| Crystal | Symmetry | Case | measured | Theory | Remark | V/N [Å3/atom] |
|---|---|---|---|---|---|---|
| Hf2GaC | P6_3/mmc, no. 194 | - | - | LAK | - | 16.6 |
| ordered InAs0.25Sb0.75 | P3m1, no. 156 | - | - | LDA | - | 32.2 |
| BaSeBr | Immm, no. 71 | - | - | r2SCAN | - | 37.0 |
| Rb2BaThSe4 | P2/m, no. 10 | - | - | r2SCAN+D3(BJ)-ATM+SOC | - | 35.3 |
| dititanium nitride (Ti2N) | P-3m1, no. 164 | - | Ti2N (I41/amd): volume 12.58 Å³/atom (diffraction) | MACE-MPA-0 (machine-learned potential) | - | 12.4 |
| caesium calcium chloride (CsCaCl3) | P4/mbm, no. 127 | - | - | MACE-MPA-0+D3(BJ) (machine-learned potential) | doubtful | 31.5 |
| AlBP2 | Cm, no. 8 | - | - | PET-OMAD-S (machine-learned potential) | - | 15.7 |
| VPd | P4/mmm | - | - | PET-OMAD-S (machine-learned potential) | - | 13.6 |
| B7P2As3Sb2 | R3m | +1.2% biaxial strain in the (11-20) plane | - | HSE06 | - | 14.5 |
| Ca2ZnGa | Fm-3m, no. 225 | - | - | vdW-DF3-opt1 | - | 23.3 |
| lutetium disilicate (Lu2Si2O7) | C2/m, no. 12 | - | volume 12.51 Å³/atom (293 K, diffraction) | SevenNet-0 (machine-learned potential) | - | 12.7 |
| TiNi5P | P4/mmm, no. 123 | - | - | HSE06 | - | 11.5 |
| SrCaNBr | R-3m, no. 166 | - | - | PET-OMAD-S+D3(BJ) (machine-learned potential) | - | 20.8 |
| Sn7Ge3PbSi | P3m1, no. 156 | at 3 GPa | - | PET-OMat-S (machine-learned potential) | - | 30.4 |
| ordered ZnI0.5Br1.5 | P-4m2, no. 115 | - | - | r2SCAN | - | 27.1 |
| Sr2IrCd | Cm, no. 8 | +1.5% biaxial strain in the (001) plane | - | PBEsol | - | 34.5 |